Calculated properties

When tetragonal Fe2MnNi5Pt2 [P4mm] is calculated with PET-OMat-S (machine-learned potential), the volume is 12.3 Å3/atom.

When Al2TeSe [P3m1] is calculated with vdW-DF, the volume is 31.3 Å3/atom.

We ran PBEsol on chalcopyrite MgSiAs2 [I-42d] and found that its volume is 23.4 Å3/atom.

We ran PBEsol on L12 Co3Ti (under biaxial strain of -3% in the (110) plane) and found that its volume is 10.7 Å3/atom. Experiment gives unstrained Co3Ti (Pm-3m) a volume of 11.38 Å³/atom (diffraction).

We ran r²SCAN on tetragonal AuInNi2 [P4/mmm] and found that its volume is 14.4 Å3/atom.

We ran HSE06 on hexagonal Al2IrMg4Pt [P-6m2] (under biaxial strain of +2% in the (0001) plane) and found that its volume is 18.0 Å3/atom.

We ran r²SCAN on tetragonal BaPbY [I4/mmm] and found that its volume is 38.3 Å3/atom.

We ran optPBE-vdW on orthorhombic AgCoCu4Sn2 [Pmm2] (under biaxial strain of +2% in the (010) plane) and found that its volume is 15.7 Å3/atom.

When rhombohedral ClHN2Pb4 [R-3m] is calculated with PBEsol, the volume is 19.3 Å3/atom.

When cubic BaO3Pb is calculated with vdW-DF-C09, the volume is 16.0 Å3/atom. When BaO3Pb (C2/m) is measured, the volume is 15.47 Å³/atom (diffraction).

When BaAl2ZrO6 [R32] (at 6 GPa) is calculated with rigid-ion Morse (force field), the volume is 10.6 Å3/atom.

We ran LDA on chalcopyrite AgGaSe2 [I-42d] and found that its volume is 23.8 Å3/atom. In experiments on AgGaSe2 (I-42d), the volume is 24.42 Å³/atom (diffraction).

We ran MACE-MPA-0+D3(BJ) (machine-learned potential) on monoclinic Al4GaN8Sc3 [Cm] (under biaxial strain of -1% in the (010) plane) and found that its volume is 11.7 Å3/atom.

We ran SevenNet-l3i5 (machine-learned potential) on trigonal Cd2Hg2SeTe3 [P3m1] and found that its volume is 35.2 Å3/atom.

We ran PBEsol on ZnO [Pm-3m] and found that its volume is 9.2 Å3/atom. When ZnO (P63mc) is measured, the volume is 11.90 Å³/atom (298 K, diffraction).

We ran MACE-MPA-0 (machine-learned potential) on monoclinic GeLa4PTe2 [P2/m] and found that its volume is 31.8 Å3/atom.

We ran PBEsol on InSc4N5 [I4/m] and found that its volume is 11.5 Å3/atom.

We ran PBEsol on orthorhombic BaF4Mg [Cmcm] (+2% [010] uniaxial strain) and found that its volume is 14.4 Å3/atom. When unstrained BaF4Mg (Cmc21) is measured, the volume is 14.53 Å³/atom (250 K, diffraction).

When monoclinic FeNb2S6 [Cm] (-0.8% [010] uniaxial strain) is calculated with r2SCAN+D3(BJ), the volume is 18.1 Å3/atom.

We ran PBEsol on cubic AuSn [Pm-3m] and found that its volume is 21.2 Å3/atom. Experiment gives AuSn (P63/mmc) a volume of 22.35 Å³/atom (diffraction).

We ran AM05 on trigonal In2Pd3 [P-3m1] and found that its volume is 18.4 Å3/atom.

When tetragonal Ga4GeSb2Se [I-42m] is calculated with HSE06, the volume is 26.5 Å3/atom.

When rhombohedral ordered Sn0.6Si0.4 [R-3m] is calculated with GFN1-xTB (tight binding), the volume is 28.6 Å3/atom.

We ran r²SCAN on cubic CuO3V [Im-3] (under biaxial strain of -2% in the (001) plane) and found that its volume is 9.1 Å3/atom.

When tetragonal Ag9Au [P4/m] is calculated with SevenNet-0 (machine-learned potential), the volume is 18.1 Å3/atom.

We ran HSE06 on orthorhombic La3NbO7 [Cmcm] and found that its volume is 14.9 Å3/atom. As measured, La3NbO7 (Cmcm) has a volume of 15.01 Å³/atom (diffraction).

When Mn3Co4Pt [P-4m2] is calculated with r²SCAN (remark: doubtful), the volume is 12.5 Å3/atom.

When tetragonal Co4Fe4Mn [I4/mmm] is calculated with r²SCAN (remark: doubtful: it relaxed to a cell whose proportions differ from the given one's by over 8%), the volume is 11.7 Å3/atom.

We ran PBEsol on rhombohedral Na2O6SeZr [R-3] (under biaxial strain of -1% in the (0001) plane) and found that its volume is 11.0 Å3/atom.

When rhombohedral AuLuO2 [R-3m] is calculated with LDA, the volume is 15.0 Å3/atom.

We ran GFN1-xTB (tight binding) on orthorhombic Se2Ti [Pbcn] (remark: doubtful: it relaxed to a cell whose proportions differ from the given one's by over 8%) and found that its volume is 19.9 Å3/atom. When Se2Ti (P-3m1) is measured, the volume is 21.80 Å³/atom (diffraction).

We ran r²SCAN on tetragonal CuPd2Sn [P4/mmm] (2 GPa) and found that its volume is 15.2 Å3/atom.